Mg4Bi2AsPO12 (Amm2, #38) | PBEsol | minimum optical phonon frequency ω_min at the Γ point (imaginary modes negative) -39.93 cm^-1 | mean high-frequency relative permittivity 3.643 | mean long-wavelength refractive index 1.909
Sn3Se4Te2 (P-3m1, #164), at the lattice parameters of Pt3Se4Te2 | HSE06 | DOS within ~0.2 eV of EF 0.224 states/eV per atom
SrLaAg2Sb2 (P-3m1, #164) | HSE06 (remark: without LO-TO splitting) | highest-frequency Γ mode without LO–TO splitting 166 cm^-1
ordered Mg0.25Cd0.75S0.75Se0.25 (Pm, #6) | PBEsol | bulk modulus 57 GPa
CdI2-type NiO2, -1.6% [1-100] uniaxial strain | HSE06+D3 | strain-induced change in total energy 3.052 meV per atom | σ (uniaxial, tension positive) -5.943 GPa
YZnGa (P6_3mc, #186), at 12 GPa | PET-OMAD-S (machine-learned potential) | minimum optical phonon frequency ω_min at the Γ point (imaginary modes negative) 133.8 cm^-1
Cs2NaTaSe4 (I-42m) | r2SCAN | static dielectric constant ε0 7.5
bcc V, -0.75% [111] uniaxial strain | PET-OMAD-S (machine-learned potential) | cell volume per atom 12.9 Å^3/atom; vs experiment: unstrained V (Im-3m): volume = 13.94 Å³/atom (diffraction)
Ag2SiS3 (Cc) | PBEsol | computed electronic band gap 1.25 eV
V6CN2 (P-31m, #162), at the lattice parameters of Ta6CN2 | MS-PBEl | DOS within ~0.2 eV of EF 0.744 states/eV per atom
ZrSi2O6 (P-31m) | GW (G0W0@r²SCAN) | computed electronic band gap 6.09 eV
SnSc4Te7 (P-3m1) | HSE06 | computed direct band gap 1.325 eV
ordered Sn0.25Ge0.75S2 (C2/m, #12) | r²SCAN+D3(BJ) (remark: doubtful) | hole effective mass (harmonic mean over directions) 0.611 m_0
InGeSbSe4 (R3m, #160), +2.25% [11-20]/[0001] shear strain | r²SCAN+rVV10 | strain-induced change in total energy 0.664 meV per atom | shear stress 0.370 GPa
AlN (F-43m, #216), -3% [110] uniaxial strain | r2SCAN | minimum optical phonon frequency ω_min at the Γ point (imaginary modes negative) 664.3 cm^-1 | mean high-frequency relative permittivity 4.239 | mean long-wavelength refractive index 2.059; vs experiment: unstrained AlN (P63mc): refractive index = 2.11 (at 1550 nm, 300 K); unstrained AlN (zinc blende, F-43m): electronic permittivity = 4.2
BaPbF6 (R-3m), on the lattice of BaSnF6 | PBEsol (remark: without LO-TO splitting) | highest-frequency Γ mode without LO–TO splitting 533 cm^-1